rhombohedral Ge5Si9 (No. 160); GGA-PBE; me* 0.27 m_0
orthorhombic AlN2Sc (No. 33); GGA-PBE; cell length a 5.780 Å; b 6.781 Å; lattice parameter c 5.030 Å; crystal density 3.367 g/cm3; mean NN distance 1.946 Å
cubic FeO6Sr2Ti (No. 225); SCAN (remark: doubtful: the run may have ended in a false, metastable or unconverged electronic or spin state); average DOS within approximately ±0.2 eV of the Fermi level 0.353 states/eV per atom; spin polarisation near the Fermi level -100 %; maximum local spin moment 1.608 μ_B
cubic antiperovskite Ca3OSn; LDA; lowest q = 0 optical phonon frequency ν_opt (minus sign if imaginary) 119.5 cm-1
HfPtSe4 (P2/m), at 6 GPa; PBE+D3(BJ); cell length a 5.565 Å; b 3.682 Å; lattice parameter c 5.874 Å; crystal density 9.527 g/cm3; mean NN distance 2.557 Å; d_min(Pt–first shell) 2.519 Å
wurtzite ZnS (P63mc); GGA-PBE (remark: without LO-TO splitting); maximum zone-center phonon frequency (no LO-TO splitting) 321 cm-1 [lab value: ZnS (F-43m): highest zone-centre phonon 277 cm⁻¹ (Raman scattering at room temperature)]
rhombohedral BaTiO3 (R3m), -2.4% biaxial strain in the (0001) plane; GGA-PBE; me* 1.04 m_0 [lab value: BaTiO3 (P4mm): electron mass 6.5 m_e (n-type)]
tetragonal Ba3O7Zr2 (No. 139); GGA-PBEsol; me* 0.51 m_0
tetragonal CGeSn2 (No. 115), +1% biaxial strain in the (001) plane; r²SCAN; average volume per atom 22.2 A^3/atom
spinel In2MgO4 (No. 227); GGA-PBEsol; average volume per atom 12.7 A^3/atom
orthorhombic H2LiN (No. 70); PBE+D3(BJ); crystal density 1.291 g/cm3; mean NN distance 1.280 Å; cell length a 6.626 Å; b 6.894 Å; lattice parameter c 10.35 Å; smallest separation between any lithium atom and another atom 2.043 Å [lab value: H2LiN (I-4): density 1.18 g/cm³ (given as specific gravity)]
In3AlGaN2P3 (Cm); SevenNet-l3i5 (machine-learned potential); G_Hill 31.00 GPa; VRH Young's modulus 82.84 GPa
triclinic As2CsF12Tl (No. 2); MS2; calculated direct band gap 5.275 eV
hexagonal HfZr (No. 187), -1.5% biaxial strain in the (0001) plane; GGA-PBEsol; average DOS within approximately ±0.2 eV of the Fermi level 1.011 states/eV per atom; Fermi-surface average of vF 3.182 10⁵ m/s; elastic strain energy 5.899 meV per atom; direction-averaged in-plane stress σip (positive for tension) -2.799 GPa
trigonal Mo2SSe3 (No. 156), +2.4% uniaxial strain along [0001]; PBE+D3(BJ); me* 0.68 m_0
orthorhombic Mo2NbReS8 (No. 44); LDA (remark: doubtful: it includes the strain energy of another functional's geometry); formation enthalpy -1.19 eV per atom
hexagonal Hg2Th (No. 194), -2.4% biaxial strain in the (10-10) plane; r²SCAN; average DOS within approximately ±0.2 eV of the Fermi level 0.376 states/eV per atom; direction-averaged in-plane stress σip (positive for tension) -3.055 GPa
TaWMo2S8 (P3m1); GGA-PBE (remark: doubtful); average DOS within approximately ±0.4 eV of the Fermi level 0.172 states/eV per atom
MnWO5 (P4/n); r²SCAN; magnetic moment 0.43 Bohr magnetons per atom
hexagonal GeSb4Te7; LDA; calculated direct band gap 0.221 eV
PdReTe4 (P-3m1); LDA (remark: doubtful: it includes the strain energy of another functional's geometry); formation enthalpy 0.03 eV per atom
jadeite (NaAlSi2O6) (C2/c); MACE-MPA-0 (machine-learned potential); formation enthalpy -2.90 eV per atom [lab value: formation enthalpy -3029.9 kJ/mol, or -3.1403 eV/atom (jadeite, 298 K)]
rhombohedral CoLi2Mn3O8 (No. 166), +3% uniaxial strain along [11-20], other dimensions held; GGA-PBE (remark: doubtful); average DOS within approximately ±0.4 eV of the Fermi level 0.281 states/eV per atom; spin polarisation near the Fermi level -88.68 %
orthorhombic O2Si (No. 46), +4.5% shear strain between [001] and [100]; PET-OMAD-S (machine-learned potential); elastic strain energy 2.154 meV per atom; tangential stress 0.821 GPa